DFT results

When the Si(Ga) defect in tetragonal Ga₂InZr₂ (space group P4/mbm, no. 127) (25% Si-doped) is calculated with r2SCAN, the lattice constant a is 6.954 Å, the lattice constant c is 3.954 Å, the mean distance from the doped site to its nearest neighbour is 2.384 Å and the change in volume per atom is -1.201 %.

When MgTaOs2 (space group P4/mmm) is calculated with PBEsol, the bulk modulus is 210 GPa.

When chalcopyrite cadmium germanium phosphide (space group I4̄2d, no. 122) is calculated with SevenNet-0 (machine-learned potential), the shear modulus (Hill average) is 20.54 GPa, the Young's modulus (Hill average) is 55.40 GPa, the elastic constant C11 is 85.57 GPa, the elastic constant C12 is 51.87 GPa, the elastic constant C13 is 49.78 GPa and the elastic constant C33 is 75.99 GPa.

We ran HSE06 on monoclinic Ag₂La₂O₅ (space group C2/m, no. 12) and found that its density of states within about 0.4 eV of the Fermi level is 0.177 states/eV per atom.

We ran SevenNet-0 (machine-learned potential) on the (101) surface of Mn2FeAl3 (space group P4/mmm) (5.4 Å film) and found that its surface energy is 1.88 J/m2.

When a (101̄0) slab of beta-diniobium carbide (thickness t = 15.6 Å) is calculated with r2SCAN, the surface energy is 3.09 J/m2.

When MnFeCo2 (space group P4/mmm) is calculated with PBEsol+DMFT, the largest lasting moment of a d shell in the paramagnet is 3.321 μB and the largest instantaneous moment of a d shell is 3.532 μB.

When CoSn4 (space group P4/nbm) is calculated with PBEsol, the volume is 21.6 Å³/atom.

When monoclinic Ti₆PbSrO₁₄ (space group Pm, no. 6) is calculated with HSE06, the calculated band gap is 3.07 eV.

When a (010) slab of orthorhombic Ti₂ScN₂ (space group Immm, no. 71) (thickness t = 10.3 Å) is calculated with r2SCAN, the work function is 3.01 eV.

We ran PBEsol on trigonal Ta₂SrBa₃O₉ (space group P3̄m1, no. 164) and found that its volume is 15.4 Å³/atom. Experiment gives Ta2SrBa3O9 (P63/mmc) a volume of 16.34 Å³/atom (diffraction).

When a (001) slab of cubic Al₁₂Re (space group Im3̄, no. 204) (thickness t = 3.7 Å) is calculated with HSE12s (remark: doubtful: it includes the strain energy of another functional's geometry), the surface energy is 1.37 J/m2.